Simulation summary

baddeleyite-type titanium dioxide in P21/c, No. 14, (001) slab, 5.0 Å film
functional: DFT (PBE)
VBM depth below vacuum: 7.42 eV
expt.: TiO2 (P42/mnm): ionisation energy = 7.57 eV (single crystal, (001) face, UPS work function plus XPS valence-band edge)

tetragonal NiRu in P4/mmm, No. 123, (110) slab, 10.9 Å film
functional: RPBE
remark: doubtful: it includes the strain energy of another functional's geometry
γ_surf: 2.41 J/m^2